DFT results

Compound  Space group  observed  Theory  Remark  Highest zone-center phonon frequency [cm⁻¹]
pyrite-type tin(IV) oxide  No. 205  SnO2 (rutile, P42/mnm): highest zone-centre phonon 779.5 cm⁻¹ (powder, 80 K, Raman spectroscopy)  DFT (PBEsol)  without LO-TO splitting  631
SrAlGaB2O7  R3  -  r2SCAN meta-GGA  without LO-TO splitting  1286